* TiAuAl (P6$_3$/mmc, no. 194): r2SCAN average Bader volume per Ti atom 11.2 Å3, average Bader volume per Au atom 29.5 Å3, average Bader volume per Al atom 8.4 Å3
* HoB$_2$C$_2$ (P4/mbm, no. 127): r2SCAN (remark: 4f levels left out) theoretical E$_g$ 0.00 eV
* Ba6AuIn2N (P21/c): r2SCAN In spin moment magnitude (with SOC) 0.36 Bohr magnetons, net spin moment with SOC 1.98 μB per formula unit
* Na$_8$VAs$_4$ (Fd-3m, no. 227): r2SCAN magnetisation μ$_{0M}$ 0.037 T, spin polarisation P(E$_F$) 100 %
* NiRuP$_6$ (C2/m, no. 12): r2SCAN N_3d(E$_F$) of Ni in states/(eV·Ni atom) 0.15, N_4d(E$_F$) of Ru in states/(eV·Ru atom) 0.050, N_3p(E$_F$) of P in states/(eV·P atom) 0.041
* NdUH$_2$Br$_4$ (P-6m2, no. 187): r2SCAN+rVV10 hole effective mass in the ab plane 8.3 mₑ
* VCr$_2$B$_4$ (Immm, no. 71): r2SCAN net spin moment 0.00 μ_B/atom
* Au$_2$InSb (R-3m, no. 166): r2SCAN electric field gradient V$_{zz}$ at In 4.38 ×10²¹ V/m², electric field gradient asymmetry η at the indium nucleus 0.00, unsigned quadrupole coupling constant (QCC) of In 81.8 MHz, maximum indium nuclear quadrupole resonance (NQR) frequency 13.6 MHz
* K2Tl2OsO6 (C2/m): HSE06 theoretical E$_g$ 0.90 eV
* Cu7In3 (P-1): r2SCAN mean atomic volume 14.4 A^3/atom; vs lab value: volume = 14.67 Å³/atom (diffraction)
* Cu$_4$NiS$_4$ (I-42m, no. 121): r2SCAN theoretical E$_g$ 0.00 eV
* Ti$_4$Sn$_2$N (Pbam, no. 55): r2SCAN Ti–N nearest-neighbor distance 2.05 Å, Ti–Sn nearest-neighbor distance 2.78 Å
* Ta$_2$Rh$_3$Pt$_3$ (Pmmm, no. 47): r2SCAN absorption cross section per unit volume of a small sphere in water from 400 to 700 nm 6.1 μm²/μm³, absorption cross section per unit volume of a small sphere in water from 700 to 1350 nm 3.4 μm²/μm³
* RhAu2Zn6 (C2/m): r2SCAN number of 4d electrons per rhodium atom in filled states 8.9, centre of gravity of the occupied Rh 4d states with respect to the Fermi energy -2.44 eV, number of 5d electrons per gold atom in filled states 9.8, centre of gravity of the occupied Au 5d states with respect to the Fermi energy -5.30 eV, number of 3d electrons per zinc atom in filled states 10, centre of gravity of the occupied Zn 3d states with respect to the Fermi energy -7.75 eV
* AgAu$_4$Sn (C2/m, no. 12): r2SCAN Re(ε) at 633 nm -19, imaginary permittivity ε″ at 633 nm 14
* Ca2Pt4Ge3 (Cmce): r2SCAN average Bader volume per Ca atom 12.6 Å3, average Bader volume per Pt atom 22.6 Å3, average Bader volume per Ge atom 15.2 Å3
* LaZn$_2$ (Imma, no. 74): r2SCAN elastic constant C$_{44}$ 22.9 GPa, elastic constant C$_{55}$ 27.9 GPa, elastic constant C$_{66}$ 11.7 GPa
* CaCoRuB$_2$ (I-4m2, no. 119): r2SCAN ħω_p (intraband, unscreened) 4.01 eV, minimum Drude plasma frequency over polarization directions 2.72 eV, lowest plasmon frequency 14.78 eV, solar absorptance at zero transmittance 59 %, VLT (10 nm film) 38 %, width of the energy range where the principal components of Re ε differ in sign 0.00 eV
* C$_8$H$_{11}$N$_4$NaO$_8$ (P-1, no. 2): r2SCAN+rVV10 bulk-to-shear modulus ratio 2.77, longitudinal sound velocity 4.46 km s⁻¹, sound velocity v$_T$ (shear mode) 2.20 km s⁻¹, average elastic wave velocity v$_m$ 2.47 km s⁻¹, characteristic Debye temperature Θ 354 K, minimum lattice thermal conductivity κ$_{min}$ 1.1 W/mK
* CoMnAsO$_6$ (C2/c, no. 15): r2SCAN+U ⟨q$_{Bader}$⟩(Co) 1.81 e, ⟨q$_{Bader}$⟩(Mn) 2.02 e, ⟨q$_{Bader}$⟩(As) 2.89 e, ⟨q$_{Bader}$⟩(O) -1.12 e
* C$_4$H$_{10}$Hg$_2$O$_6$P$_2$ (P2$_1$/c, no. 14): r2SCAN+rVV10 energy separation ΔE to the next valence band 0.00 eV
* EuAsO$_2$I (P2$_1$/m, no. 11): HSE06 theoretical minimum direct energy gap 2.33 eV
* Hf$_5$Mn$_4$Al (P4/mmm, no. 123): r2SCAN average Bader volume per Hf atom 15.6 Å3, average Bader volume per Mn atom 17.9 Å3, average Bader volume per Al atom 19.4 Å3
* NaMgBO3 (C2/c): r2SCAN ⟨q$_{Bader}$⟩(Na) 0.88 e, ⟨q$_{Bader}$⟩(Mg) 1.77 e, ⟨q$_{Bader}$⟩(B) 2.40 e, ⟨q$_{Bader}$⟩(O) -1.68 e